Simulation summary

LDA run on Cu in Fm-3m, +1.6% uniaxial strain along [110] finished: density of electronic states g(E) within roughly 0.2 eV on either side of the Fermi level = 0.299 states/eV per atom, average electron speed at the Fermi level = 10.86 10⁵ m/s
MS2 run on PtCoNiSi6 (platinum cobalt nickel silicide) in I4mm finished: density of electronic states g(E) within roughly 0.2 eV on either side of the Fermi level = 0.147 states/eV per atom
PBEsol run on C2 N2 Nb1 Ti5 in C2, +2% biaxial strain in the (001) plane finished: density of electronic states g(E) within roughly 0.2 eV on either side of the Fermi level = 0.621 states/eV per atom, strain energy Es = 12.72 meV atom⁻¹, mean in-plane stress σ∥ (positive = tensile) = 8.789 GPa
PBEsol run on Hf2Nb2CrN5 (hafnium niobium chromium nitride) in I4/mmm, +2.4% biaxial strain in the (001) plane, other dimensions held finished: density of electronic states g(E) within roughly 0.2 eV on either side of the Fermi level = 0.438 states/eV per atom, spin polarization near EF = 3.72 %, largest atomic spin magnetic moment = 2.559 μ_B, mean in-plane stress σ∥ (positive = tensile) = 14.52 GPa
PBEsol run on ZrTeSe5 in Amm2 finished: density of electronic states g(E) within roughly 0.2 eV on either side of the Fermi level = 0.451 states/eV per atom
LDA run on δ-TiH2 finished: density of electronic states g(E) within roughly 0.2 eV on either side of the Fermi level = 0.555 states/eV per atom, average electron speed at the Fermi level = 1.973 10⁵ m/s
r²SCAN run on simple cubic Sb, at 2 GPa finished: density of electronic states g(E) within roughly 0.2 eV on either side of the Fermi level = 0.441 states/eV per atom, average electron speed at the Fermi level = 16.81 10⁵ m/s
optB88-vdW run on HfTiCr2N4 (hafnium titanium chromium nitride) in P2/m, on the lattice of HfTiV2N4 finished: density of electronic states g(E) within roughly 0.2 eV on either side of the Fermi level = 0.273 states/eV per atom, spin polarization near EF = -57.78 %, largest atomic spin magnetic moment = 2.388 μ_B
LDA run on WSnTe4 (tungsten tin telluride) in P3m1 finished: density of electronic states g(E) within roughly 0.2 eV on either side of the Fermi level = 0.526 states/eV per atom
PBEsol run on TaNbWC3 in P3m1, -2.25% uniaxial strain along [0001], other dimensions held finished: density of electronic states g(E) within roughly 0.2 eV on either side of the Fermi level = 0.370 states/eV per atom, strain energy Es = 10.44 meV atom⁻¹, uniaxial stress (tension positive) = -13.43 GPa
r2SCAN+rVV10 run on GaVGe2 in R3m, at 1 GPa finished: density of electronic states g(E) within roughly 0.2 eV on either side of the Fermi level = 0.655 states/eV per atom, average electron speed at the Fermi level = 4.541 10⁵ m/s
LAK run on Cd3GaN in Pm-3m finished: density of electronic states g(E) within roughly 0.2 eV on either side of the Fermi level = 0.541 states/eV per atom
PBEsol run on NiAuSi4 (nickel gold silicide) in P4/mmm finished: density of electronic states g(E) within roughly 0.2 eV on either side of the Fermi level = 0.379 states/eV per atom
PBE run on CuSnO2 (copper tin oxide), two-dimensional crystal, +2% uniaxial strain along a shortest lattice vector, other dimensions held (remark: doubtful) finished: density of electronic states g(E) within roughly 0.2 eV on either side of the Fermi level = 0.244 states/eV per atom
PBEsol run on MgPb in C2/m finished: density of electronic states g(E) within roughly 0.2 eV on either side of the Fermi level = 0.430 states/eV per atom, average electron speed at the Fermi level = 9.343 10⁵ m/s
PBEsol run on B2 PtMn, at 10 GPa finished: density of electronic states g(E) within roughly 0.2 eV on either side of the Fermi level = 0.769 states/eV per atom, spin polarization near EF = -41.65 %, largest atomic spin magnetic moment = 3.615 μ_B; vs experimental value: PtMn (ordered) at ambient pressure: ordered moment 4.3 μB (for Mn, neutron diffraction)
PBEsol run on S5 Se1 Ti3, two-dimensional crystal finished: density of electronic states g(E) within roughly 0.2 eV on either side of the Fermi level = 0.197 states/eV per atom
revPBE run on NiO, sheet, +1.6% uniaxial strain in its plane, at right angles to a shortest lattice vector finished: density of electronic states g(E) within roughly 0.2 eV on either side of the Fermi level = 0.651 states/eV per atom, spin polarization near EF = -48.41 %, largest atomic spin magnetic moment = 0.998 μ_B, strain energy Es = 2.296 meV atom⁻¹, uniaxial stress (tension positive) = 1.417 N/m
PBE run on half-Heusler MnNiSb in F-43m finished: density of electronic states g(E) within roughly 0.2 eV on either side of the Fermi level = 0.251 states/eV per atom, average electron speed at the Fermi level = 7.951 10⁵ m/s, spin polarization near EF = 94.46 %, largest atomic spin magnetic moment = 3.686 μ_B; vs experimental value: ordered moment 3.85 μB (half-Heusler, for Mn, spin moment only, XMCD sum rules)
PBE run on CoCuC2 (cobalt copper carbide) in Amm2 (remark: doubtful) finished: density of electronic states g(E) within roughly 0.2 eV on either side of the Fermi level = 0.635 states/eV per atom
PBEsol run on C1 Hf1 N1 Ti1 in P4/mmm, +2% biaxial strain in the (001) plane, other dimensions held finished: density of electronic states g(E) within roughly 0.2 eV on either side of the Fermi level = 0.293 states/eV per atom, average electron speed at the Fermi level = 6.690 10⁵ m/s, strain energy Es = 18.47 meV atom⁻¹, mean in-plane stress σ∥ (positive = tensile) = 13.13 GPa
r2SCAN+rVV10 run on TaNb4N5 (tantalum niobium nitride) in Amm2 finished: density of electronic states g(E) within roughly 0.2 eV on either side of the Fermi level = 0.077 states/eV per atom
PBE run on InCu3O2 (indium copper oxide) in R-3m, at 10 GPa finished: density of electronic states g(E) within roughly 0.2 eV on either side of the Fermi level = 0.135 states/eV per atom
PBE run on B20 MnSi in P213, +0.5% biaxial strain in the (001) plane finished: density of electronic states g(E) within roughly 0.2 eV on either side of the Fermi level = 0.606 states/eV per atom, spin polarization near EF = -55.51 %, largest atomic spin magnetic moment = 1.029 μ_B, strain energy Es = 0.665 meV atom⁻¹, mean in-plane stress σ∥ (positive = tensile) = 2.159 GPa; vs experimental value: unstrained MnSi (cubic B20, P213): ordered moment 0.4 μB (for Mn, 0 K)